Computed values

Formula	Symmetry	Case	Theory	Remark	Result	lab value
As2Ga3N	P3m1, no. 156	fixed Ga3NP2 cell	DFT-HSE06	-	mean density of states in a window of roughly ±0.4 eV centred on E_F 0.042 states/eV per atom	-
BGaP2	P-4m2, no. 115	fixed GaBAs2 cell	optB88-vdW	-	c33 132.6 GPa; c44 63.39 GPa; Poisson's ratio ν_H in the Hill approximation 0.074; longitudinal wave velocity of the polycrystalline aggregate 6.455 km/s; transverse elastic wave velocity in the polycrystal 4.378 km/s; Debye temperature from elastic constants 533.4 K	-
Cr2InMo3V6	Immm, no. 71	-	DFT-HSE06	-	volume 13.8 Å³ per atom	-
AlB2-type niobium diboride	P6/mmm, no. 191	-	MACE-MPA-0 (machine-learned potential)	-	Voigt–Reuss–Hill shear modulus 196.4 GPa; E_VRH 473.9 GPa; c11 543.7 GPa; c12 94.20 GPa; c13 197.5 GPa; c33 366.8 GPa	Young's modulus = 637 GPa (298 K)
As2BaMg2O8	R-3, no. 148	-	DFT-PBEsol	-	volume 13.0 Å³ per atom	-
HfS3TeV	P3m1, no. 156	-	DFT (LDA)	doubtful: it includes the strain energy of another functional's geometry	E_f -1.14 eV atom⁻¹	-
Pt	R-3m	-	r2SCAN+SOC	-	mean density of states in a window of roughly ±0.2 eV centred on E_F 1.578 states/eV per atom; average Fermi velocity 3.541 10⁵ m/s	-
SrNb2O6 (strontium metaniobate)	Pbcn, no. 60	-	DFT-HSE06	-	calculated minimum direct band gap 5.354 eV	SrNb2O6 (P21/c): band gap = 4.18 eV (powder, UV-vis diffuse reflectance absorption edge)
FSSc	P63/mmc, no. 194	-	HSE12	-	calculated band gap 2.91 eV	-
Al6GaP4As3	R3m	+1.6% biaxial strain in the (0001) plane	DFT-r2SCAN	-	calculated minimum direct band gap 1.963 eV	-
C3H20Cl2N2O5Pt	P-1, no. 2	pressurized to 2 GPa	HSE06+D3(BJ)	-	calculated band gap 3.77 eV	-
Ga2MgTe4	Aem2, no. 39	-	DFT-r2SCAN	-	E_f -0.59 eV atom⁻¹	-
CsMoO6S	P312, no. 149	-	DFT (LDA)	-	mean density of states in a window of roughly ±0.2 eV centred on E_F 0.294 states/eV per atom; spin polarisation near the Fermi level 7.48 %; largest single-site spin moment (m_max) 0.125 Bohr magnetons	-
ClScTe	Pmmn, no. 59	-	optPBE-vdW	-	volume 29.5 Å³ per atom	-
Mo2NO5Pb2	P4/mmm, no. 123	-	MACE-MPA-0 (machine-learned potential)	-	c44 50.14 GPa; Poisson's ratio ν_H in the Hill approximation 0.367; longitudinal wave velocity of the polycrystalline aggregate 5.068 km/s; transverse elastic wave velocity in the polycrystal 2.322 km/s; Debye temperature from elastic constants 325.4 K	-
L12 Pd3Ti	-	under biaxial strain of -3% in the (111) plane	DFT-HSE06	-	mean density of states in a window of roughly ±0.2 eV centred on E_F 0.263 states/eV per atom; average Fermi velocity 3.846 10⁵ m/s	-
Co3Cu2Ni	P4mm, no. 99	under biaxial strain of +1% in the (001) plane	EAM (force field)	-	volume 11.4 Å³ per atom	-
Ta (tantalum)	Cccm, no. 66	-	DFT-PBEsol	-	Debye temperature from elastic constants 254.1 K	Ta (Im-3m): Debye temperature = 240 K (compiled low-temperature limit)
Cd4Pd2GaAl	P-6m2	-1.2% biaxial strain in the (0001) plane	r2SCAN-L	-	mean density of states in a window of roughly ±0.2 eV centred on E_F 0.220 states/eV per atom; average in-plane stress (σ_xx + σ_yy)/2 (tensile > 0) -2.277 GPa	-
ZnS (zinc sulfide)	P3m1, no. 156	-	DFT-PBEsol	-	calculated minimum direct band gap 2.090 eV	ZnS (β, F-43m): band gap = 3.54 eV (300 K)
B1 strontium oxide	-	-	DFT-HSE06	-	calculated minimum direct band gap 4.879 eV	smallest direct gap = 5.79 eV (NaCl type, single crystal, 2 K, direct gap at X point)
Fe2GeZr	Fm-3m, no. 225	-	RPA@r2SCAN	-	E_f -0.30 eV atom⁻¹	-
GaBPAs	Pmm2	-	GW (G0W0 from HSE06)	-	calculated minimum direct band gap 1.335 eV	-
SnGeSeTe	R3m	-1% biaxial strain in the (10-10) plane	MACE-MPA-0 (machine-learned potential)	-	strain energy E_s 0.749 meV/atom; average in-plane stress (σ_xx + σ_yy)/2 (tensile > 0) -0.426 GPa	-